First-principles data

[PBEsol+D3] Sr2SnPbSi (space group Pm, #6), with the lattice vectors of Sr2SnSiGe: D(E) averaged from about 0.2 eV below to about 0.2 eV above E_F = 0.326 states/eV per atom
[r2SCAN+rVV10] 3R-MoSe2 (space group R3m): ΔE_f = -0.75 eV/atom; vs experiment: MoSe2 (P63/mmc): formation enthalpy = -234.4 kJ/mol (298 K, fluorine combustion calorimetry)
[SCAN+rVV10] K2WO2F4 (space group C2/m, #12): calculated energy band gap = 2.76 eV
[HSEsol] Hf5BN4 (space group I4/m, #87), pressure: 1.5 GPa: mean atomic volume = 11.7 Å^3/atom
[AM05] CsLiZnS2 (space group I-4m2, #119): calculated energy band gap = 2.53 eV
[HSE12s+SOC] Ti3TaNb2W3Al3 (space group Cmm2, #35): D(E) averaged from about 0.4 eV below to about 0.4 eV above E_F = 0.412 states/eV per atom, mixing energy relative to TiNbWAl and TiTaWAl in the P4mm structure = 0.610 meV per atom
[HSE06] NaSbTe2 (space group C2/m, #12): calculated energy band gap = 1.15 eV; vs experiment: NaSbTe2 (alloy, Fm-3m): band gap = 0.47 eV
[HSE06+D3(BJ)] As4S3O (space group P1, #1), (001) in-plane biaxial strain of +3%: calculated min. direct gap = 0.986 eV, elastic strain energy = 10.38 meV per atom, half-trace of the in-plane stress tensor (compression negative) = 2.544 GPa
[HSE06] YAsTe (space group P4/nmm), at 4.5 GPa: lowest zone-centre optic mode frequency (negative when imaginary) = -121.2 1/cm
[LDA] B11 TiCu: mean atomic volume = 13.3 Å^3/atom; vs experiment: volume = 14.22 Å³/atom (diffraction)
[r2SCAN+D3(BJ)] SiC3N4 (space group Pm, #6): low-frequency dielectric constant = 7.5
[PET-OMat-S (machine-learned potential)] Cd3Zn4S7 (space group R3m, #160) (remark: without LO-TO splitting): maximum zone-center phonon frequency (no LO-TO splitting) = 322 1/cm
[PBEsol] InGaAl2As2Sb2 (space group P2, #3): bulk elastic modulus = 57 GPa
[SCAN+rVV10] CaAgSb (space group P6_3mc, #186): mean atomic volume = 24.3 Å^3/atom; vs experiment: CaAgSb (Pnma): volume = 24.75 Å³/atom (diffraction)
[PBEsol] Zn5S4Te (space group I-4m2): lowest zone-centre optic mode frequency (negative when imaginary) = 49.00 1/cm
[PBEsol+DMFT] orthorhombic CrB: calculated energy band gap = 0.00 eV; vs experiment: band gap = 0 eV (orthorhombic, Bf type, metallic, no gap)
[optB86b-vdW] Sc2As (space group P4/nmm): mean atomic volume = 19.6 Å^3/atom
[PBEsol] Ag2InGaSe2Te2 (space group C2), +3% biaxial strain in the (001) plane (remark: without LO-TO splitting): maximum zone-center phonon frequency (no LO-TO splitting) = 200 1/cm
[GW (G0W0@HSE06)] YTlSnI6 (space group P312), on the lattice of YTlGeI6: calculated energy band gap = 3.92 eV
[HSE06] KSrHgAs (space group F-43m): calculated min. direct gap = 1.282 eV
[PET-OMat-S (machine-learned potential)] CuGa4AlTe8 (space group P-42m, #111): mean atomic volume = 31.3 Å^3/atom
[r2SCAN] Al5C3N (space group P6_3mc, #186): ΔE_f = -0.52 eV/atom
[PET-OMAD-S (machine-learned potential)] Ti3Au (space group P4/mmm, #123), (001) in-plane biaxial strain of +1%: elastic strain energy = 0.351 meV per atom, half-trace of the in-plane stress tensor (compression negative) = 0.296 GPa
[LDA] PdPbCl6 (space group R-3m, #166): calculated min. direct gap = 0.713 eV
[rev-vdW-DF2] Ba2Ag5BiSe5S (space group Cm, #8): effective mass of electrons = 0.50 m_0
[PBEsol] RbCl2 (space group I4/mmm, #139): mean atomic volume = 34.1 Å^3/atom
[DD-r2SCANH] Sc4In3N7 (space group R3m, #160), -4.5% axial strain along [0001] at fixed cross-section: calculated min. direct gap = 2.690 eV
[CAM-B3LYP] BaMgO2 (space group P3_121, #152): mean atomic volume = 17.0 Å^3/atom
[HSE06] PbGe3 (space group R3m, #160): D(E) averaged from about 0.2 eV below to about 0.2 eV above E_F = 0.076 states/eV per atom
[HSE06] Hf3Ni2IrCu3Al3 (space group Imm2): D(E) averaged from about 0.4 eV below to about 0.4 eV above E_F = 0.367 states/eV per atom, mixing energy relative to HfIrCuAl and HfNiCuAl in the F-43m structure = 5.879 meV per atom
[PBEsol] Ba2IrAgN (space group P4/mmm, #123): D(E) averaged from about 0.4 eV below to about 0.4 eV above E_F = 0.381 states/eV per atom
[r2SCAN] Sn2HfSiO8 (space group C2/m) (remark: without LO-TO splitting): maximum zone-center phonon frequency (no LO-TO splitting) = 814 1/cm